DFT results

When potarite (PdHg) (space group P4/mmm) (+3% shear strain between [100] and [001]) is calculated with r2SCAN, the mean nearest-neighbour (NN) spacing is 2.841 Å, the minimum distance from Hg to its nearest neighbors is 2.841 Å and the largest Hg–ligand distance in the first coordination shell is 3.056 Å.

We ran PBEsol on PbSnTe<sub>2</sub> (space group P-1, triclinic) (P-1 ordered phase) and found that its V/N is 32 A^3/atom.

When Fe<sub>5</sub>CoNi<sub>2</sub> (space group I4/mmm, tetragonal) is calculated with MACE-MPA-0 (machine-learned potential), the elastic tensor component C<sub>11</sub> is 150.9 GPa, the elastic tensor component C<sub>12</sub> is 169.9 GPa, the elastic tensor component C<sub>13</sub> is 128.4 GPa, the elastic tensor component C<sub>33</sub> is 222.5 GPa and the elastic tensor component C<sub>44</sub> is 96.39 GPa.

We ran MACE-MPA-0 (machine-learned potential) on Nb<sub>5</sub>W<sub>4</sub> (space group I4/mmm, tetragonal) (-1.5% biaxial strain in (001), no Poisson relaxation) and found that its strain-induced change in total energy is 15.37 meV atom⁻¹ and its mean in-plane stress (negative in compression) is -9.972 GPa.

Experimentally, TiMnO3 (R-3) at ambient pressure has a volume of 10.89 Å³/atom (diffraction). When TiMnO<sub>3</sub> (space group R3c, rhombohedral) (at p = 2.5 GPa) is calculated with PBEsol, the V/N is 10 A^3/atom.

When MgMnRh<sub>2</sub> (space group Fm-3m, cubic) (cell parameters taken from MgTaRh<sub>2</sub>) is calculated with PBEsol, the Debye temperature derived from elastic moduli is 341.7 K.

When Ta<sub>2</sub>Co<sub>3</sub>NiSi<sub>4</sub> (space group P-4m2, tetragonal) (cell parameters taken from Hf<sub>2</sub>Co<sub>3</sub>NiSi<sub>4</sub>) is calculated with HSE06, the theoretical bandgap energy is 0.0 eV.

When FeRu<sub>5</sub>Sn<sub>6</sub> (space group C2/m, monoclinic) is calculated with PBEsol, the D(E) averaged from about 0.4 eV below to about 0.4 eV above E<sub>F</sub> is 0.876 states/eV per atom, the spin polarisation of the electronic states near the Fermi level is -18.80 %, the shear modulus (VRH average) is 62.60 GPa, the Hill Young's modulus E<sub>H</sub> is 164.9 GPa, the largest single-site spin moment (m<sub>max</sub>) is 2.596 μ_B and the VRH Poisson's ratio is 0.317.

We ran PBEsol on L12 Pt<sub>3</sub>Al (biaxially strained by +0.8% in the (110) plane) and found that its V/N is 15 A^3/atom.

We ran PBEsol on HfZr2VN4 (space group Cm) (-0.75% uniaxial strain along [100]) and found that its cell parameter a is 5.417 Å, its b is 3.160 Å, its unit-cell parameter c is 10.32 Å, its mass density is 8.929 g/cm³, its mean nearest-neighbour (NN) spacing is 2.191 Å and its minimum distance from N to its nearest neighbors is 2.117 Å.

When C (space group C2/m, monoclinic) is calculated with HSE06, the closest interatomic contact involving carbon is 1.515 Å.

We ran r2SCAN on Rb<sub>2</sub>AgP (space group Cmcm, orthorhombic) and found that its isotropic aggregate V<sub>S</sub> is 1.573 km s⁻¹ and its Debye temperature derived from elastic moduli is 166.0 K.

We ran HSE06+D3(BJ) on BiZnPTe (space group R-3m, rhombohedral) (cell parameters taken from YZnPTe) and found that its theoretical minimum direct energy gap is 0.869 eV.

When Rb<sub>2</sub>CaMgSb<sub>2</sub> (space group P-4m2, tetragonal) is calculated with PBEsol, the V/N is 36 A^3/atom.

We ran vdW-DF2 on BaAg2SnSe3Te (space group P1) (remark: doubtful: the gap is so narrow that the bands may be inverted) and found that its harmonic mean of the directional hole effective masses is 0.393 m0.

When C<sub>3</sub>H<sub>3</sub>BrO<sub>2</sub> (space group Cmc2<sub>1</sub>, orthorhombic) (at p = 2 GPa) is calculated with r2SCAN+rVV10, the electron band mass is 3.04 m0.

When Cs<sub>3</sub>Rb<sub>2</sub>CuBiSb (space group R3m, rhombohedral) is calculated with HSE06, the electron band mass is 0.18 m0.

When Rb<sub>2</sub>MoWCl<sub>12</sub> (space group R-3m, rhombohedral) (biaxially strained by +3% in the (0001) plane) is calculated with r2SCAN, the net spin moment is 0.1 Bohr magnetons per atom.

When KBiHfTiO<sub>6</sub> (space group F-43m, cubic) is calculated with QSGW, the theoretical minimum direct energy gap is 2.769 eV.

When Y<sub>3</sub>ZrRh<sub>4</sub> (space group P4/mmm, tetragonal) (biaxially strained by -1% in the (001) plane) is calculated with PBEsol, the theoretical bandgap energy is 0.0 eV.

When a sheet of WS2 is calculated with Stillinger-Weber (force field), the lowest zone-center optical phonon frequency (negative if imaginary) is 276.9 cm^-1.

We ran r2SCAN on In<sub>8</sub>As<sub>7</sub>Sb (space group P-4m2, tetragonal) and found that its K<sub>0</sub> is 55 GPa.

When RhSn (space group Pnma, orthorhombic) (biaxially strained by -1.2% in the (100) plane) is calculated with SevenNet-l3i5 (machine-learned potential) (remark: doubtful: it relaxed to a cell whose proportions differ from the given one's by over 8%), the strain-induced change in total energy is 1.684 meV atom⁻¹ and the mean in-plane stress (negative in compression) is -1.173 GPa.

We ran r2SCAN+rVV10 on Ru<sub>5</sub>Rh (space group C2/m, monoclinic) and found that its theoretical bandgap energy is 0.0 eV.